## Ni4CuIn (space group F-43m), neutral In-on-Ni antisite, 24-atom cell, from the pure elements
DFT-r2SCAN results
remark: not the ground state; doubtful
ΔEf: 1.00 eV

## Co5Al6 (space group C2/m), Ga_Al defect (12-fold site), 1 in 18
DFT-r2SCAN results
cell length a: 6.853 angstrom
lattice constant b: 11.99 angstrom
cell parameter along the c axis: 4.000 angstrom
average bond length at the dopant site (12 nearest neighbors): 2.632 angstrom
change in average atomic volume: 0.007 %

## LaCrF6 (space group Fm-3m), (001) facet, 8.4 Å film
PET-OMat-S (machine-learned potential) results
γ_surf: 0.49 J m-2

## CoPt3Cu4 (space group P-1)
PET-OMat-S (machine-learned potential) results
cell volume per atom: 13.4 Å3/atom

## LaNb2O6 (space group C2/m)
DFT-r2SCAN results
min. internuclear distance: 1.879 angstrom

## PbCd5S2Se4 (space group Cm), H_i⁰ defect, 36-atom cell, from the pure elements
r2SCAN+rVV10 results
remark: doubtful: it includes the strain energy of another functional's geometry
ΔEf: 1.29 eV

## ThOsSi3 (space group I4mm), (100) facet, 8.4 Å film
DFT-PBEsol results
vacuum work function: 4.18 eV

## Ga7Te10 (space group R32), Ti_Te defect (site 4 of 5), 1 in 20
PBEsol+DMFT results
max. long-lived d moment (PM state): 0.189 Bohr magnetons
max. instantaneous d moment: 1.453 Bohr magnetons

## dittmarite-type KH2MnPO5, (100) facet, 5.7 Å film
DFT-HSE06 results
remark: not the ground state
magnetic moment per atom: 0.50 Bohr magnetons per atom

## Ti4O5 (space group I4/m), Cd_Ti defect, 1 in 16
DFT-PBEsol results
electronic density of states near the Fermi level (within about 0.4 eV): 0.406 states/eV per atom

## Lu2Cu2O5 (space group C2/m)
DFT-PBEsol results
cell volume per atom: 11.6 Å3/atom
expt.: Lu2Cu2O5 (Pna21): volume 12.50 Å³/atom (diffraction)

## Mn2CrCGe (space group I4/mcm), (100) surface, 10.4 Å film
vdW-DF results
electronic density of states near the Fermi level (within about 0.2 eV): 0.719 states/eV per atom
electron spin polarization in an energy window around EF: 5.19 %
maximum local spin moment: 3.020 Bohr magnetons